compound	space group	system	functional	result	measured
Cs2CuH4	I4/mmm	-	r2SCAN	average DOS within approximately ±0.2 eV of the Fermi level 0.144 states/eV per atom; DOS spin polarization near EF 19.96 %; maximum local spin moment 0.272 Bohr magnetons	-
Na3FeAs2	Ibam	-	PBE	net spin moment 0.0 Bohr magnetons per atom	-
AgNa2Cl3	P-3m1	-	PBEsol	conduction-band effective mass 0.37 m₀	-
SnTeSe4	C2/m	-	PET-MAD-S 1.6+D3(BJ) (machine-learned potential)	cell volume per atom 27 Å³ per atom	-
α-cristobalite GeO2	-	-	HSE06	computed bandgap 5.5 eV	GeO2 (rutile, P42/mnm): band gap 4.6 eV
cubic AlN	F-43m	-	evGW0@r2SCAN	computed direct band gap 6.446 eV	AlN (F-43m): smallest direct gap 5.93 eV (film, spectroscopic ellipsometry)
MgMnRu4Ga2	P4/mmm	at 5 GPa	PBEsol	cell volume per atom 13 Å³ per atom	-
Hg3SbI3	Pm	-	PBEsol	lowest zone-centre optic mode frequency (negative when imaginary) 10.52 cm^-1	-
BaAgCuSe2	Cmme	-	r2SCAN	enthalpy of formation -1.0 eV atom⁻¹	-
Ba2Zn2PBiO	Cm	-	HSE06	enthalpy of formation -1.2 eV atom⁻¹	-
Sn6Ge5Si	P3m1	biaxial ε∥ = -2.4%, (0001) plane	GFN1-xTB (tight binding)	strain energy 8.284 meV atom⁻¹; average in-plane stress (σxx + σyy)/2 (tensile > 0) -1.899 GPa	-
WCo2Zn	P4/mmm	biaxial ε∥ = -2.4%, (001) plane	r2SCAN	average DOS within approximately ±0.2 eV of the Fermi level 0.629 states/eV per atom; average electron speed at the Fermi level 4.446 10⁵ m/s; average in-plane stress (σxx + σyy)/2 (tensile > 0) -7.898 GPa	-